DFT results

trigonal HfZrNbS6 (P312), 2D form, layer number N = 1 by rVV10 → calculated energy gap 0.00 eV
TiGe3O8 (Pmmm), Al substituting for Ge (site 2 of 3), 1 in 9 by DFT-r2SCAN → unit cell dimension a 2.881 Å, b 6.298 Å, unit-cell parameter c 6.346 Å, doped-site bond distance d_avg, averaged over the 6 nearest neighbours 1.914 Å, per-atom volume change ΔV/V_0 -0.108 %
BaVSnF6 (P1) by DFT-PBEsol → maximum local spin moment 2.225 Bohr magnetons
rhombohedral Mg2Zn3SSe4 (R3m), neutral v_Se center (next to 4 Mg), 40-atom cell, chemical potentials of the pure elements by DFT-PBEsol → ΔE_f 3.59 eV
monoclinic IrAg2Zn5 (C2/m), neutral N_i center, periodic cell with 32 atoms by DFT-PBEsol → DOS within ~0.4 eV of E_F 0.281 states/eV per atom
orthorhombic TaNbO5 (Pmc2_1) by DFT-PBEsol → mixing energy relative to Ta2O5 and Nb2O5 in the Pbam structure 1.169 meV per atom
monoclinic Sr5N2SeS (Cm) by GLLB-SC → CBM effective mass 0.34 mₑ
orthorhombic FeCo3Ge(010) surface (Cmcm), 14.1 Å thick film by HSE03 (remark: doubtful: it includes the strain energy of another functional's geometry) → surface energy per unit area 2.53 J/m²
tetragonal YAu2Si2 (I4/mmm) by DFT-r2SCAN → unit cell dimension a 4.248 Å, unit-cell parameter c 10.18 Å [observed: a = 4.23, c = 10.18 Å (ThCr2Si2 type, X-ray powder diffraction)]
tetragonal Ni2Pd4AgBi (P4/mmm) by DFT-r2SCAN → bulk modulus B_0 140 GPa
trigonal Fe5Sn(10-10) surface (P-3m1), 7.1 Å thick film by DFT (LDA) (remark: doubtful: it includes the strain energy of another functional's geometry) → surface energy per unit area 2.87 J/m²
trigonal Ca3Al3Si2TaO14 (P321), neutral v_Ca center, periodic cell with 46 atoms by r²SCAN+rVV10 (remark: doubtful: the cell isn't fully relaxed) → total magnetization of the cell 2 Bohr magnetons, maximum local spin moment 0.447 Bohr magnetons
monoclinic ZrS3 (P2_1/m), Mn_S center (site 1 of 3), 1 of 24 replaced by HSEsol (remark: doubtful) → total magnetization of the cell 5 Bohr magnetons
Ru2Ir2CuAl3 (R-3m), (11-20) surface, 4.2 Å film by DFT-HSE06 (remark: doubtful: it includes the strain energy of another functional's geometry) → surface energy per unit area 2.52 J/m²
rhombohedral Ca4Sn3GeN8 (R-3m), Sb_Sn center, 1 of 6 replaced by DFT-r2SCAN → unit cell dimension a 6.566 Å, unit-cell parameter c 16.47 Å, doped-site bond distance d_avg, averaged over the 6 nearest neighbours 2.241 Å, per-atom volume change ΔV/V_0 1.285 %
orthorhombic Fe6B2Si (Immm), Co_Fe center (10-fold site), 1 of 24 replaced by MACE-MPA-0 (machine-learned potential) → substitution energy -0.17 eV
tetragonal In2Al3As3Sb2 (I-4m2) by DFT-PBEsol → atomic volume 27.4 Å^3/atom
TaP (I41md), Mn substituting for Ta, 25% Mn by DFT-r2SCAN (remark: doubtful: the moment doesn't fit the electron count, so bands are partly filled on this k-mesh) → total magnetization of the cell 2.222 Bohr magnetons, maximum local spin moment 3.251 Bohr magnetons
tetragonal SrSc2In3 (P4/mmm), neutral Sc_Sr center, periodic cell with 24 atoms by DFT-PBEsol → DOS within ~0.4 eV of E_F 0.754 states/eV per atom
trigonal MnFe4Co (P3m1) by SevenNet-0 (machine-learned potential) (remark: without LO-TO splitting) → maximum zone-center phonon frequency (no LO-TO splitting) 336 cm⁻¹
monoclinic Sb2AsS2 (C2/m), Zn_S center (3-fold site), with 8.33% zinc by rVV10 → DOS within ~0.4 eV of E_F 0.154 states/eV per atom
NpTe (Pm-3m) by rVV10 → total magnetic moment per atom 2.47 μ_B/atom
orthorhombic AgAlS2(100) surface (Pna2_1), 16.4 Å thick film by r²SCAN+D4 → VBM depth below vacuum 6.19 eV
C14 MgIr2 by MACE-MPA-0 (machine-learned potential) → atomic volume 16.3 Å^3/atom [observed: volume = 16.17 Å³/atom (diffraction)]